Computed values

cubic AlIn<sub>7</sub>As<sub>8</sub> (No. 216) was studied in the study of doping limits (r2SCAN+rVV10, against HSE06's band edges), where its p-type doping limit above the VBM equals -0.44 eV and its n-type dopability limit below the conduction-band minimum (CBM) equals -0.97 eV.
tetragonal NbCu<sub>2</sub>AgTe<sub>4</sub> (No. 111) was studied in HSE06 hybrid DFT, where its calculated smallest direct gap equals 2.03 eV.
Mn2InN (P63/mmc) (compare: mixture) was studied in RPBE against the same mixture relaxed again, where its RPBE formation energy with respect to the mixture of competing phases equals 58 meV atom⁻¹.
Ti2TaNbC4 (I-4m2) was studied in r2SCAN meta-GGA, where its shear elastic modulus equals 221 GPa and its elastic modulus equals 532 GPa.
Within an optimally tuned hybrid with spin-orbit coupling, chalcopyrite CuBS<sub>2</sub> is found to have a calculated band gap E<sub>g</sub> of 2.9 eV. When it is measured, the optical gap is 3.61 eV (at an unstated temperature, by diffuse reflectance, on a powder).
Within r2SCAN meta-GGA, tetragonal Mg<sub>4</sub>CaSe<sub>5</sub> (No. 87) is found to have a shear elastic modulus of 42 GPa and an elastic modulus of 103 GPa.
Within r2SCAN meta-GGA, tetragonal CuTaHfGe<sub>3</sub>Se (No. 129) is found to have a shear elastic modulus of 81 GPa and an elastic modulus of 203 GPa.
monoclinic TiZr<sub>3</sub>Pb<sub>4</sub>O<sub>12</sub> (No. 6) was studied in DD-RSH-CAM with spin-orbit coupling, where its calculated band gap E<sub>g</sub> equals 4.1 eV.
A (2 1 1)-oriented surface of orthorhombic Rh<sub>2</sub>ZrY (No. 38) was studied in r2SCAN meta-GGA, where its surface formation energy equals 1.5 J m-2.
orthorhombic Pd<sub>3</sub>Rb<sub>2</sub>S<sub>4</sub> (No. 69) was studied in r2SCAN meta-GGA, where its calculated smallest direct gap equals 1.45 eV.
orthorhombic Hf<sub>2</sub>ScMgN<sub>4</sub> (No. 51) was studied in r2SCAN meta-GGA, where its V/N equals 11 Å3/atom.
Within r2SCAN+rVV10, tetragonal Cs<sub>3</sub>OPF<sub>6</sub> (No. 127) is found to have an incompressibility of 25 GPa.
triclinic V<sub>9</sub>Te<sub>8</sub> (No. 1) was studied in HSE06 hybrid DFT, where its calculated band gap E<sub>g</sub> equals 0.3 eV.
Within r2SCAN+rVV10, a (1 1 3)-oriented surface of tetragonal BiRu<sub>4</sub>Zr<sub>3</sub> (No. 123) is found to have an E<sub>vac</sub> − E<sub>F</sub> of 3.9 eV.
Within r2SCAN+D4, YCI (C2/m) is found to have a magnetic moment per atom of 0.0 Bohr magnetons per atom.
tetragonal CdP<sub>2</sub> was studied in r2SCAN meta-GGA, where its shear elastic modulus equals 30 GPa and its elastic modulus equals 78 GPa.
monoclinic Y<sub>2</sub>O<sub>3</sub> (No. 12) was studied in r2SCAN meta-GGA, where its V/N equals 14 Å3/atom. Measurements on Y2O3 (Ia-3) find a volume of 14.89 Å³/atom (diffraction).
triclinic Tl<sub>2</sub>GeO<sub>3</sub> (No. 2) was studied in HSE06 hybrid DFT, where its calculated smallest direct gap equals 2.76 eV, its calculated band gap including spin-orbit coupling equals 2.56 eV, its mass density equals 7.19 g/cm³ and its energy above the convex hull of competing phases equals 21 meV atom⁻¹.
Within r2SCAN meta-GGA, orthorhombic ThCuCsTe<sub>3</sub> (No. 63) is found to have an enthalpy of formation of -1.2 eV atom⁻¹.
Within r2SCAN meta-GGA, tetragonal NbCo<sub>4</sub>Te<sub>4</sub> (No. 87) is found to have a mean surface energy of the equilibrium morphology of 0.25 J m-2, a surface area fraction of the dominant form on the equilibrium crystal shape of 88 %, an equilibrium crystal shape (ECS) flatness of 1, a Wulff shape elongation of 3.99, a sphericity (Wulff construction) of 0.70 and an energy of formation for a particle 5 nanometres in size of -0.100 eV atom⁻¹.
monoclinic CdCaP<sub>2</sub>S<sub>6</sub> (No. 5) was studied in r2SCAN+rVV10, where its enthalpy of formation equals -0.9 eV atom⁻¹.
Within r2SCAN+rVV10, rhombohedral NbNa<sub>2</sub>Se<sub>2</sub> (No. 160) is found to have an enthalpy of formation of -0.9 eV atom⁻¹.
Within r2SCAN meta-GGA, monoclinic HfY<sub>4</sub>N<sub>5</sub> (No. 12) is found to have an enthalpy of formation of -2.0 eV atom⁻¹.
B33 NiZr (No. 63) was studied in r2SCAN meta-GGA, where its enthalpy of formation equals -0.5 eV atom⁻¹. In experiments on it, the formation enthalpy is -101 kJ/mol (298 K, direct synthesis calorimetry).